First-principles data

Formula & Symmetry & Case & measured & Method & Remark & Result \\
\hline
Ru6Zn4SiGe & C2/m & - & - & PBEsol & - & polycrystalline P-wave velocity 5.672 km/s; transverse acoustic velocity v$_T$ in polycrystalline form 2.838 km/s; elastic Debye temperature θ$_D$ 402.0 K \\
Al$_3$InP$_2$Sb$_2$ & Cm & -1% (001) biaxial strain & - & evGW@r²SCAN & - & calculated E$_{gap}$ 1.6 eV \\
ordered Zr$_{2.5}$Ti$_{0.5}$Sn & I4/mmm & +3% shear deformation between [001] and [110] & - & PET-OMat-S (machine-learned potential) & - & lowest Γ-point phonon frequency excluding acoustic modes (imaginary reported as negative) 57.79 cm-1 \\
CaWO4 & I41/a & - & density 6 g/cm³ (scheelite, specific gravity), a = 5.243, c = 11.376 Å (scheelite, single crystal, single-crystal X-ray diffraction) & r2SCAN & - & mass per unit volume 6.135 g cm⁻³; ⟨d$_{NN}$⟩ 1.897 Å; cell parameter a 5.243 Å; unit-cell parameter c 11.34 Å; average distance from Ca to its 8 nearest neighbors 2.453 Å \\
ClH$_2$K$_3$ & P-3m1 & - & - & PBEsol+D3(BJ)-ATM & - & formation enthalpy -0.9 eV/atom \\
Al$_2$SiTi & I4/mmm & - & - & r2SCAN & - & intrinsic resistivity at 300 K 29 uOhm cm \\
ordered Sc$_{0.5}$In$_{0.5}$N & Pmn2$_1$ & - & - & PET-MAD-S 1.6 (machine-learned potential) & - & incompressibility 136 GPa \\
NaAlS2 & P-3m1 & - & - & WC & - & stiffness matrix element C33 115.3 GPa; stiffness matrix element C44 28.53 GPa; Voigt-Reuss-Hill Poisson ratio ν$_{VRH}$ 0.237; polycrystalline P-wave velocity 6.607 km/s; transverse acoustic velocity v$_T$ in polycrystalline form 3.881 km/s; elastic Debye temperature θ$_D$ 487.9 K \\
C$_6$Ge$_5$W & C222 & under 6 GPa & - & PET-OMAD-S (machine-learned potential) & - & V/N 12 Å3/atom \\
CrHf$_2$In & P4/mmm & +1.6% strain applied along the [100] axis & - & PBEsol & doubtful: differences from other cells or methods may come from unequal k-meshes, smearings or other settings & lowest Γ-point phonon frequency excluding acoustic modes (imaginary reported as negative) 84.53 cm-1 \\
BeZnSi2As4 & I-4 & - & - & N12 & - & V/N 20 Å3/atom \\
ZrAuGa2 & P4/mmm & - & - & LDA & - & V/N 17 Å3/atom \\
CaINSr & P-3m1 & -0.5% (0001) biaxial strain & - & vdW-DF-cx & - & strain energy 0.507 meV per atom; mean biaxial stress (tension positive) -0.613 GPa \\
Mg4Sc4ZnNi & Cmmm & - & - & SevenNet-l3i5 (machine-learned potential) & doubtful: it relaxed to a cell whose proportions differ from the given one's by over 8% & incompressibility 50 GPa \\
CGe$_3$PbSi$_3$ & Pmm2 & - & - & LDA & - & electronic DOS in a window of about ±0.2 eV centered on the Fermi energy 0.024 states/eV per atom \\
Au$_5$Pt & Cmmm & under biaxial strain of -3.6% in the (100) plane, other dimensions fixed & - & AM05 & - & electronic DOS in a window of about ±0.2 eV centered on the Fermi energy 0.295 states/eV per atom \\
ordered Ba$_{2.5}$Sr$_{0.5}$Zn & I4/mmm & - & - & HSE06 & - & polycrystalline P-wave velocity 2.533 km/s; transverse acoustic velocity v$_T$ in polycrystalline form 1.524 km/s; elastic Debye temperature θ$_D$ 136.8 K \\
CaO$_6$Sb$_2$ & C2/m & - & CaO6Sb2 (layered structure, P-31m): band gap 3.6 eV & HSE06 & - & calculated E$_{gap}$ 3.8 eV \\
Ni2AuGa & P4/mmm & - & - & HISS & - & lowest Γ-point phonon frequency excluding acoustic modes (imaginary reported as negative) 93.18 cm-1 \\
Mg2ZnO3 & Cmcm & - & - & PET-OMat-S (machine-learned potential) & - & V/N 10 Å3/atom \\
Ag$_7$Pd & Fm-3m & keeping the PdZn$_7$ lattice & - & r2SCAN & - & intrinsic resistivity at 300 K 1 uOhm cm \\
Sc2NiTl & P4/mmm & - & - & HSE06 & - & calculated E$_{gap}$ 0.0 eV \\
B$_2$MnTi$_2$ & Cmmm & - & - & PBEsol & - & electronic DOS in a window of about ±0.2 eV centered on the Fermi energy 0.486 states/eV per atom; VRH shear modulus G 149.8 GPa; Hill-averaged Young's modulus 371.3 GPa; Voigt-Reuss-Hill Poisson ratio ν$_{VRH}$ 0.239; polycrystalline P-wave velocity 8.834 km/s; transverse acoustic velocity v$_T$ in polycrystalline form 5.173 km/s \\
BeHg$_2$Se$_5$Zn$_2$ & I-4m2 & - & - & mBEEF & - & formation enthalpy -0.5 eV/atom \\
Ag$_2$Ca$_3$Zn & P4/mmm & - & - & PBEsol & - & electronic DOS in a window of about ±0.2 eV centered on the Fermi energy 0.772 states/eV per atom; unscreened plasma energy averaged over polarisation directions 5.869 eV; intraband plasma energy for polarisation parallel to the basal plane 5.797 eV; ħω_p,c 6.010 eV; directionally averaged resistivity–mean free path product 9.794 10⁻¹⁶ Ω m²; in-plane ρλ product 9.997 10⁻¹⁶ Ω m² \\
Fr2MoOI5 & I4mm & - & - & HSE06 & not the ground state & net magnetic moment μ 0.1 μB per atom \\
TiO2(B) & C2/m & +1% uniaxial strain along [010] & - & PET-MAD-S 1.6 (machine-learned potential) & - & strain energy 0.841 meV per atom; uniaxial stress (tension positive) 2.254 GPa \\
AlO$_3$Si & P-31m & - & - & SevenNet-0 (machine-learned potential) & - & VRH shear modulus G 68.98 GPa; Hill-averaged Young's modulus 177.6 GPa; stiffness matrix element C11 301.5 GPa; stiffness matrix element C12 87.08 GPa; stiffness matrix element C13 54.99 GPa; stiffness matrix element C33 263.0 GPa \\
BaSnS2 & P21/m & - & BaSnS2 (P21/c): volume 28.57 Å³/atom (diffraction) & PBEsol & - & V/N 28 Å3/atom \\
Ag$_4$ScY & Cmmm & - & - & PET-OMat-S (machine-learned potential) & - & incompressibility 78 GPa \\
Ti3Sn & Pm-3m & +0.5% uniaxial strain along [111] & - & HSE06 & - & V/N 18 Å3/atom \\
Ti4ZrN4 & I4/m & -4.5% biaxial strain in the (001) plane & - & r²SCAN-L & - & calculated E$_{gap}$ 0.0 eV \\